Computed values

formula & symmetry & system & method & remark & result & expt. \\
\hline
Sr2ZnUO6 & P21/c & (011) surface & DFT-r2SCAN & may be polar & surface formation energy 1.41 J m-2 & - \\
AlPmSi & I4$_{1}$md, #109 & - & DFT-r2SCAN & - & formation energy -0.74 eV atom⁻¹ & - \\
NiCaAs(110) slab & I4$_{1}$md, #109 & spin-restricted & DFT-r2SCAN & - & surface formation energy 1.07 J m-2 & - \\
URb$_{2}$S$_{4}$ & I4/mmm, #139 & F$_{\mathrm{i}}$ defect & r2SCAN+rVV10, against HSE06's band edges & - & donor level below the CBM 0.75 eV; trap depth of the deepest defect level, relative to the nearest band edge 0.63 eV & - \\
TiBi$_{2}$O$_{5}$ & Pnma, #62 & - & DFT-r2SCAN & - & energy gain upon hole self-trapping 0.93 eV; hole polaron level depth (ε$_{pol}$ − E$_{VBM}$) 1.38 eV; O-centered hole polaron level depth 0.00 eV & - \\
HgAg$_{2}$GeTeSe$_{3}$ & P1, #1 & - & r2SCAN+rVV10 & - & mean atomic volume 26.6 Å3/atom & - \\
α-hexacelsian (barium aluminosilicate) & - & - & DFT-HSE06 & - & calculated electronic band gap 6.72 eV & - \\
Ti$_{2}$ZrO & Cmmm, #65 & - & r2SCAN+rVV10 & - & elongation ratio of the Wulff shape 1.06; ECS flatness 1.008; fraction of the Wulff shape covered by the predominant {hkl} family 22 %; mean specific surface energy of the Wulff polyhedron 2.37 J m-2; E$_{f}$ of a 5 nm nanoparticle -1.320 eV atom⁻¹; Wadell sphericity of the Wulff polyhedron 0.95 & - \\
Ge5Te6 & R-3m & - & optB86b-vdW & - & formation energy -0.08 eV atom⁻¹ & - \\
AlZr$_{5}$Sb$_{3}$ & P6$_{3}$/mcm, #193 & - & DFT-r2SCAN & - & mean atomic volume 21.2 Å3/atom & - \\
Ga$_{2}$SrB$_{2}$O$_{7}$ & Cmcm, #63 & - & an optimally tuned hybrid (PBE-based) & - & SR exact-exchange weight from optimal tuning 28.9 %; second central moment of the Wannier function used in the tuning procedure 1.07 Å² & - \\
LaSm3Fe4O12 & Pm & - & r2SCAN+U & 4f levels left out & calculated electronic band gap 2.69 eV & - \\
SmNiGa4 & Cmcm & - & DFT-r2SCAN & - & density 7.85 g/cc; decomposition energy (negative if stable) 18 meV/atom; density of states at the Fermi level 0.31 per eV per atom & - \\
C40 NbSi2 & P6222 & (10-10) surface & DFT (LDA) & - & surface formation energy 2.53 J m-2 & - \\
Pd$_{3}$BeP$_{16}$F$_{48}$ & F$\bar{4}$3m, #216 & - & DFT-r2SCAN & the magnetic order is undecided & maximum on-site magnetic moment 0.05 μB; volume magnetization μ$_{0M}$ 0.02 T; magnitude of the spin polarization at the Fermi level 100 % & - \\
Ti$_{4}$C$_{3}$N & R$\bar{3}$m, #166 & - & DFT-r2SCAN & - & net magnetization 0.00 μ_B/atom & - \\
NaP & P212121 & - & DFT-r2SCAN & - & formation energy -0.51 eV atom⁻¹ & - \\
ZrAg$_{2}$Te$_{3}$ & C2/m, #12 & - & DFT-r2SCAN & - & incompressibility 36 GPa & - \\
LaPS & Pnma, #62 & start: r²SCAN & G₀W₀@r2SCAN & - & minimum direct gap from r²SCAN-based G₀W₀ 1.43 eV; difference between the direct and fundamental band gaps (G0W0 from r2SCAN) 0.48 eV & - \\
Cd5Te4Se & Imm2 & - & r2SCAN+rVV10 & - & calculated electronic band gap 1.00 eV & Cd5Te4Se (alloy, F-43m): band gap = 1.43 eV (photoluminescence) \\
Sn$_{4}$Pd$_{8}$DyLi$_{3}$(114) slab & P4/mmm, #123 & - & DFT-r2SCAN & - & vacuum work function 3.94 eV & - \\
MnF3 & R-3c & - & DFT-r2SCAN & - & maximum on-site magnetic moment 3.36 μB; volume magnetization μ$_{0M}$ 0.86 T; magnitude of the spin polarization at the Fermi level 100 %; E(lowest non-FM order) − E(FM) 22.9 meV per magnetic atom & MnF3 (monoclinic, C2/c): ordered moment = 4 μB (for Mn, neutron diffraction) \\
SnIn$_{2}$ZnSb$_{4}$ & I$\bar{4}$2m, #121 & - & r2SCAN+rVV10 & - & elongation ratio of the Wulff shape 1.09; ECS flatness 1; fraction of the Wulff shape covered by the predominant {hkl} family 47 %; mean specific surface energy of the Wulff polyhedron 0.618 J m-2; E$_{f}$ of a 5 nm nanoparticle 0.024 eV atom⁻¹; Wadell sphericity of the Wulff polyhedron 0.95 & - \\
Al$_{2}$CoFe$_{4}$(11$\bar{2}$0) slab & R3m, #160 & - & DFT-r2SCAN & - & surface formation energy 2.16 J m-2 & - \\